DFT results

DFT (PBEsol) run on ε-Fe, +1.2% shear strain between [11-20] and [1-100] finished: average DOS within approximately ±0.2 eV of the Fermi level = 1.187 states/eV per atom, mean carrier speed at the Fermi energy = 3.674 10⁵ m/s, E(ε) − E(0) = 0.911 meV atom⁻¹, shear stress τ = 2.450 GPa
r2SCAN meta-GGA run on Mn4Fe3Ni [#139] finished: average DOS within approximately ±0.2 eV of the Fermi level = 0.583 states/eV per atom, degree of spin polarisation around E_F = 92.39 %, highest spin magnetic moment among all atomic sites = 3.392 μB, orbital magnetic moment of the most magnetic element = 0.013 μB
DFT (PBEsol) run on TaTiMn4B2 [#38], +1.6% uniaxial strain along [100] finished: average DOS within approximately ±0.2 eV of the Fermi level = 0.878 states/eV per atom, degree of spin polarisation around E_F = -13.69 %, highest spin magnetic moment among all atomic sites = 0.302 μB, E(ε) − E(0) = 3.335 meV atom⁻¹, uniaxial stress (tension positive) = 6.476 GPa
TM run on Ti2Co3Al [P4/mmm], -1.5% biaxial strain in the (001) plane finished: average DOS within approximately ±0.2 eV of the Fermi level = 0.482 states/eV per atom, degree of spin polarisation around E_F = 68.74 %, highest spin magnetic moment among all atomic sites = 1.031 μB
DFT-LDA run on UGe2 [#65] finished: average DOS within approximately ±0.2 eV of the Fermi level = 1.758 states/eV per atom, degree of spin polarisation around E_F = 51.50 %, highest spin magnetic moment among all atomic sites = 1.164 μB; vs experiment: ordered moment = 1.4 μB (orthorhombic, for U, quoted from earlier experiment)
DFT-LDA run on Ti2Br5F [Amm2] (remark: doubtful: this method may have relaxed the cell to another structure than the given one) finished: average DOS within approximately ±0.2 eV of the Fermi level = 0.341 states/eV per atom
r2SCAN meta-GGA run on Cd4MnPd5 [P4/mmm] (remark: not the ground state) finished: average DOS within approximately ±0.2 eV of the Fermi level = 0.282 states/eV per atom, degree of spin polarisation around E_F = -6.83 %, highest spin magnetic moment among all atomic sites = 4.227 μB
r2SCAN meta-GGA run on Hf4AuGeC2 [#187], -3% biaxial strain in the (0001) plane finished: average DOS within approximately ±0.2 eV of the Fermi level = 0.460 states/eV per atom, E(ε) − E(0) = 30.67 meV atom⁻¹, ⟨σ_∥⟩ (tension positive) = -10.23 GPa
DFT (PBEsol) run on HfV4CN4 [#160], on the lattice of HfNb4CN4 (remark: doubtful) finished: average DOS within approximately ±0.2 eV of the Fermi level = 0.654 states/eV per atom, degree of spin polarisation around E_F = 6.97 %, highest spin magnetic moment among all atomic sites = 1.042 μB
r2SCAN+D3(BJ) run on W2ZrS2Se4 [#156] finished: average DOS within approximately ±0.2 eV of the Fermi level = 0.120 states/eV per atom
PBEsol+SOC run on ZrCoZn5 [#123] finished: average DOS within approximately ±0.2 eV of the Fermi level = 0.686 states/eV per atom
r2SCAN meta-GGA run on Hf3CoNi2Si3 [#156] finished: average DOS within approximately ±0.2 eV of the Fermi level = 0.522 states/eV per atom